Computed values

Calculations on NaAgCo2O3 (No. 15) with PBE+U yield a length of lattice vector a of 13.21 Å, a b lattice parameter of 10.49 Å, a length of lattice vector c of 5.778 Å and a conventional unit cell angle β of 114.2 deg.

Calculations on Sc6Bi2SbSe3 (No. 12) with r²SCAN yield a length of lattice vector a of 6.962 Å, a b lattice parameter of 12.06 Å, a length of lattice vector c of 7.061 Å, a density of 6.208 g/cm^3, a mean NN distance of 2.809 Å and a conventional unit cell angle β of 109.2 deg.

Calculations on Tl2TaSCl5 (No. 107) with HSE06 yield a length of lattice vector a of 6.928 Å, a length of lattice vector c of 10.76 Å, a density of 5.140 g/cm^3 and a mean NN distance of 2.611 Å.

With HSE06, we obtain for Pb2SnZnS4 (No. 6) (under 8 GPa pressure) a length of lattice vector a of 6.793 Å, a b lattice parameter of 3.578 Å, a length of lattice vector c of 7.978 Å, a density of 6.559 g/cm^3, a mean NN distance of 2.453 Å and a shortest Pb nearest-neighbour distance of 2.642 Å.

With PBEsol, we obtain for Ga3Al2N4P (Cm) a length of lattice vector a of 10.86 Å, a b lattice parameter of 3.285 Å, a length of lattice vector c of 8.041 Å, a density of 4.698 g/cm^3, a mean NN distance of 1.968 Å and a conventional unit cell angle β of 120.3 deg.

Calculations on MgLa2SiO6 (No. 148) with r²SCAN yield a length of lattice vector a of 5.395 Å, a length of lattice vector c of 13.13 Å, a density of 6.412 g/cm^3 and a mean NN distance of 1.961 Å.

With r²SCAN, we obtain for TiNb2WCo2 (No. 107) ((001) plane strained biaxially by +1.5%) a length of lattice vector a of 4.505 Å, a length of lattice vector c of 17.73 Å, a density of 9.883 g/cm^3, a mean NN distance of 2.671 Å, a shortest Ti nearest-neighbour distance of 2.627 Å and a maximum first-shell bond length around titanium of 3.186 Å.

Calculations on Pb4SnSe3Te2 (I4mm) (+1% biaxial strain in the (001) plane) with HSE06 yield a length of lattice vector a of 4.497 Å, a length of lattice vector c of 31.44 Å, a density of 7.521 g/cm^3, a mean NN distance of 3.011 Å, a shortest Pb nearest-neighbour distance of 2.959 Å and a maximum first-shell bond length around lead of 3.464 Å.

Calculations on LaFCl2 (No. 194) ((0001) plane strained biaxially by -1.6%) with HSE06+D3 yield a length of lattice vector a of 4.091 Å, a length of lattice vector c of 13.25 Å, a density of 3.956 g/cm^3, a mean NN distance of 2.666 Å, a shortest Cl nearest-neighbour distance of 2.970 Å and a maximum first-shell bond length around chlorine of 2.970 Å.

With PBEsol, we obtain for Ru2Ag2Co (R3m) (spins parallel) a length of lattice vector a of 2.698 Å, a length of lattice vector c of 33.52 Å, a density of 11.24 g/cm^3 and a mean NN distance of 2.614 Å.

With PBEsol, we obtain for U2O2Te (No. 139) a length of lattice vector a of 3.878 Å, a length of lattice vector c of 12.15 Å, a density of 11.55 g/cm^3 and a mean NN distance of 2.493 Å. When it is measured, a = 3.964, c = 12.564 Å (tetragonal).

Calculations on C7H6Cl4N2O2 (No. 9) (under 2 GPa pressure) with HSE06+D3 yield a length of lattice vector a of 5.398 Å, a b lattice parameter of 16.76 Å, a length of lattice vector c of 11.04 Å, a density of 1.942 g/cm^3, a mean NN distance of 1.264 Å and a shortest C nearest-neighbour distance of 1.079 Å.

Calculations on TiNb3B4 (No. 25) with r²SCAN yield a length of lattice vector a of 3.137 Å, a b lattice parameter of 3.282 Å, a length of lattice vector c of 8.706 Å, a density of 6.853 g/cm^3 and a mean NN distance of 2.129 Å.

Calculations on Hf4SnS7Se3 (No. 156) with r2SCAN+D3(BJ) yield a length of lattice vector a of 3.668 Å, a length of lattice vector c of 29.94 Å, a density of 6.160 g/cm^3 and a mean NN distance of 2.569 Å.

Calculations on In2Al3P3S3 (No. 25) with r²SCAN yield a length of lattice vector a of 3.910 Å, a b lattice parameter of 11.90 Å, a length of lattice vector c of 5.493 Å, a density of 3.246 g/cm^3 and a mean NN distance of 2.336 Å.

With HSE06, we obtain for Al7AsSb6 (No. 119) a length of lattice vector a of 4.314 Å, a length of lattice vector c of 42.67 Å, a density of 4.157 g/cm^3 and a mean NN distance of 2.633 Å.

With HSE06+D3, we obtain for C18H12N4 (No. 2) ((001) plane strained biaxially by +1.5%) a length of lattice vector a of 6.511 Å, a b lattice parameter of 7.602 Å, a length of lattice vector c of 8.036 Å, a density of 1.263 g/cm^3, a mean NN distance of 1.140 Å and a shortest H nearest-neighbour distance of 1.081 Å. In experiments on C18H12N4 (P-1), a = 6.389, b = 7.608, c = 8.311 Å (single crystal, 295 K, single-crystal X-ray diffraction, on the paper's own axes).

With PBEsol, we obtain for CoPt5 (No. 12) a length of lattice vector a of 11.93 Å, a b lattice parameter of 2.729 Å, a length of lattice vector c of 5.452 Å, a density of 19.90 g/cm^3, a mean NN distance of 2.676 Å and a conventional unit cell angle β of 103.3 deg.

With r²SCAN, we obtain for In8Al2P8BiSb (Pm) (-2% biaxial strain in the (010) plane) a length of lattice vector a of 7.164 Å, a b lattice parameter of 4.296 Å, a length of lattice vector c of 17.01 Å, a density of 4.968 g/cm^3, a mean NN distance of 2.498 Å and a shortest Bi nearest-neighbour distance of 2.634 Å.

Calculations on Ru2NiAl2 (I4mm) (-2.4% uniaxial strain along [001]) with r²SCAN yield a length of lattice vector a of 2.983 Å, a length of lattice vector c of 14.29 Å, a density of 8.221 g/cm^3, a mean NN distance of 2.533 Å, a shortest Ni nearest-neighbour distance of 2.503 Å and a maximum first-shell bond length around nickel of 2.983 Å.

With PBEsol, we obtain for CeCu2Si2 (No. 139) a length of lattice vector a of 4.032 Å, a length of lattice vector c of 9.702 Å, a density of 6.809 g/cm^3 and a mean NN distance of 2.507 Å. When it is measured, a = 4.092, c = 9.91 Å (198 K, diffraction).

With r²SCAN, we obtain for SrCd5Bi4 (No. 164) a length of lattice vector a of 4.758 Å, a length of lattice vector c of 15.84 Å, a density of 7.944 g/cm^3, a mean NN distance of 3.058 Å, a shortest Cd nearest-neighbour distance of 2.982 Å and a maximum first-shell bond length around cadmium of 3.317 Å.

Calculations on ordered BaCoSi0.25Ge0.75 (No. 107) ((001) plane strained biaxially by -0.5%) with r²SCAN yield a length of lattice vector a of 5.622 Å, a length of lattice vector c of 20.35 Å, a density of 5.325 g/cm^3, a mean NN distance of 2.615 Å, a shortest Ge nearest-neighbour distance of 2.323 Å and a maximum first-shell bond length around germanium of 2.323 Å.

Calculations on In2AlSe4 (I-42m) with r²SCAN yield a length of lattice vector a of 6.459 Å, a length of lattice vector c of 9.933 Å, a density of 4.589 g/cm^3 and a mean NN distance of 2.482 Å.